r²SCAN+rVV10 gives BaPdF4 (P42/mmc) a computed energy gap of 1.08 eV. B3LYP gives NaAlC₂N₄ (Pbcn) a computed energy gap of 5.33 eV. HSE06+D3 gives ordered InSb₀.₅As₀.₅ (P4̄m2) a computed energy gap of 0.32 eV. Experimentally, InSb0.5As0.5 (alloy, zinc blende, F-43m) has a band gap of 0.11 eV (film, 5 K, magneto-infrared transmission). DFT-HSE06 gives Tl2CuCdScTe4 (C2/m) a computed energy gap of 1.21 eV. DFT-HSE06 predicts that phosphorus trifluoride (P6₃mc) has a computed energy gap of 7.33 eV. DFT-HSE06 predicts that Tl2Si2O7 (C2/m) has a computed energy gap of 2.60 eV. DFT-HSE06 predicts that Al₇O₂₃P₅ (C2) has a computed energy gap of 6.91 eV. DFT-HSE06 gives MgAu2SiTe4 (I-42m) a computed energy gap of 0.71 eV. DFT-HSE06 predicts that Nb8W6O7 (P4/mmm) has a computed energy gap of 0.00 eV. r²SCAN+rVV10 predicts that SnTi₂Ca₂O₈ (C2/m) has a computed energy gap of 3.45 eV. DFT-r2SCAN gives cesium metavanadate (Pbcm) a computed energy gap of 3.49 eV. Experimentally, it has a band gap of 3.1 eV (powder, 295 K, diffuse reflectance). DFT-r2SCAN predicts that Ti₄Be₂MgN₆ (R3m) has a computed energy gap of 0.00 eV.